Simulation summary

Crystal & Symmetry & System & lab value & Method & Remark & ω_max(Γ) [cm^-1] \\
\hline
LaSc2BiO6 & R3 & - & - & r2SCAN+D3(BJ)-ATM & without LO-TO splitting & 686 \\
YPO4 & I41/amd & on the lattice of ScPO4 & unstrained YPO4 (I41/amd): highest zone-centre phonon 1058 cm⁻¹ (Raman) & GGA-PBEsol & without LO-TO splitting & 1152 \\
TaNbCN & Pmm2 & (010) in-plane biaxial strain of +2.4% & - & r²SCAN & without LO-TO splitting & 598 \\
O1-nickel dioxide & - & +1.5% equibiaxial strain in (0001), other strain components zero & - & r2SCAN+rVV10 & without LO-TO splitting & 665 \\
Ti2Mo4Co7 & R3m & - & - & MACE-MPA-0 (machine-learned potential) & without LO-TO splitting & 288 \\
Pb2Bi & P6/mmm & - & - & PET-OMAD-S (machine-learned potential) & without LO-TO splitting & 80 \\
Ag2CaO2 & C2/c & - & - & MACE-MPA-0 (machine-learned potential) & without LO-TO splitting & 494 \\
cubic barium titanate & Pm-3m & - & BaTiO3 (tetragonal perovskite, P4mm): highest zone-centre phonon 520 cm⁻¹ (powder, 300 K, Raman spectroscopy) & r²SCAN & without LO-TO splitting & 472 \\